{"formula": "cubic TaNiSi", "sg": "F-43m", "case": "-2% biaxial strain in the (001) plane", "xc": "MACE-MPA-0 (machine-learned potential)", "strain-induced change in total energy [meV atom⁻¹]": 12.78, "mean in-plane stress (negative in compression) [GPa]": -6.872}
{"formula": "rock-salt ZrC", "sg": "Fm-3m", "case": "-1.5% biaxial strain in the (110) plane", "xc": "DFT (LDA)", "cell volume per atom [Å3/atom]": 12.3, "measured": "unstrained ZrC (Fm-3m): volume 12.98 Å³/atom (298 K, diffraction)"}
{"formula": "orthorhombic SnMoGe2", "sg": "Pmc21", "xc": "PET-OMat-S (machine-learned potential)", "cell volume per atom [Å3/atom]": 21.1}
{"formula": "orthorhombic Rb4HCl3", "sg": "Cmmm", "xc": "DFT (LDA)", "remark": "doubtful", "orientationally averaged effective hole mass (harmonic average) [m_e]": 3.640}
{"formula": "tetragonal Ga2S2Te", "sg": "I41md", "xc": "DFT (PBEsol)", "bulk modulus K [GPa]": 28}
{"formula": "hexagonal NaGaGe", "sg": "P63/mmc", "xc": "hybrid DFT (HSE06)", "crystallographic density D_x [g/cm3]": 3.831, "average nearest-neighbor distance ⟨d_NN⟩ [angstrom]": 2.737, "a-axis lattice constant [angstrom]": 4.184, "c [angstrom]": 9.455, "average distance from the Ge site to its 3 nearest neighbors [angstrom]": 2.415}
{"formula": "tetragonal Y2SiS", "sg": "P4/mmm", "case": "on the lattice of Y2SiSe", "xc": "DFT (LDA)", "remark": "without LO-TO splitting", "ω_max(Γ) [1/cm]": 298}
{"formula": "trigonal Ba3SrTa2O9", "sg": "P-3m1", "case": "+1% biaxial strain in the (0001) plane", "xc": "hybrid DFT (HSE06)", "computed energy gap [eV]": 4.83}
{"formula": "In2GaNSb2", "sg": "P-4m2", "xc": "DFT (PBEsol)", "D(E) averaged from about 0.4 eV below to about 0.4 eV above E_F [states/eV per atom]": 0.285}
{"formula": "rhombohedral V5Si", "sg": "R-3m", "case": "on the lattice of Ti5Si", "xc": "HISS", "remark": "doubtful: a control may not isolate what it is meant to, or may not be quite as described", "lowest optical phonon frequency at Γ (imaginary shown as negative) [1/cm]": -170.9}
{"formula": "tetragonal Sc3RhZn2", "sg": "P4/mmm", "xc": "vdW-DF3-opt1", "cell volume per atom [Å3/atom]": 17.3}
{"formula": "tetragonal TaVPd2Si4", "sg": "P4/mmm", "xc": "hybrid DFT (HSE06)", "cell volume per atom [Å3/atom]": 13.7}
{"formula": "BeHg2ZnTe4", "sg": "R3m", "case": "+2.4% biaxial strain in the (10-10) plane", "xc": "B3PW91", "computed E_g (direct) [eV]": 0.839}
{"formula": "hexagonal RuAg3", "sg": "P-6m2", "case": "on the lattice of RuRh3", "xc": "WC", "D(E) averaged from about 0.2 eV below to about 0.2 eV above E_F [states/eV per atom]": 0.767, "average electron speed at the Fermi level [10⁵ m/s]": 4.272, "spin polarization near E_F [%]": 5.25}
{"formula": "Ba2CuO3", "sg": "Immm", "case": "+1% uniaxial strain along [001], other dimensions held", "xc": "DFT (LDA)", "D(E) averaged from about 0.2 eV below to about 0.2 eV above E_F [states/eV per atom]": 0.121}
{"formula": "MoSi2-type Au2Al", "case": "+1% biaxial strain in the (001) plane, other dimensions held", "xc": "DFT (PBEsol)", "lowest optical phonon frequency at Γ (imaginary shown as negative) [1/cm]": 87.38}